{"formula": "β-iron monoboride", "case": "(001) slab, film 4.0 angstroms in thickness", "xc": "r2SCAN", "N(E) within ~0.2 eV of EF [states/eV per atom]": 0.332, "spin polarisation of the electronic states near the Fermi level [%]": -25.28, "largest local spin magnetic moment μ_spin [μB]": 2.629}
{"formula": "Y4Rh3Pd", "sg": "P4/mmm", "case": "neutral Pd-on-Rh antisite defect (site 2 of 3), 32-site supercell", "xc": "r2SCAN", "mean outward NN displacement Δr around the defect [angstrom]": 0.029, "largest displacement magnitude among host-lattice atoms [angstrom]": 0.029}
{"formula": "Zr2Sn", "sg": "P63/mmc", "case": "(11-20) surface, 10.0 Å film", "xc": "PBEsol", "surface energy σ [J/m2]": 1.5}
{"formula": "Ba2BiTaO6", "sg": "R-3", "case": "Ac-for-Ba substitution, substituted fraction x = 1/8", "xc": "HSE06", "calculated widest band gap in the vicinity of the Fermi level [eV]": 3.530, "calculated energy separation between the highest filled and lowest empty states [eV]": 0.000, "expt.": "Ba2BiTaO6 (R-3): band gap 3.2 eV (film, 40 nm, optical absorption)"}
{"formula": "scheelite-type hafnium germanate", "case": "(101) slab, film 13.2 angstroms in thickness", "xc": "MACE-MPA-0 (machine-learned potential)", "surface energy σ [J/m2]": 1.4}
{"formula": "Zn2SeTe", "sg": "Cm", "case": "(010) slab, film 4.1 angstroms in thickness", "xc": "HISS", "E_vac − E_VBM [eV]": 6.4}
{"formula": "LaFe2PN", "sg": "Cmcm", "xc": "r2SCAN", "bulk modulus K [GPa]": 182}
{"formula": "Rh5Zn4Si", "sg": "P4/mmm", "case": "(101) slab, film 8.7 angstroms in thickness", "xc": "r2SCAN", "N(E) within ~0.2 eV of EF [states/eV per atom]": 0.561}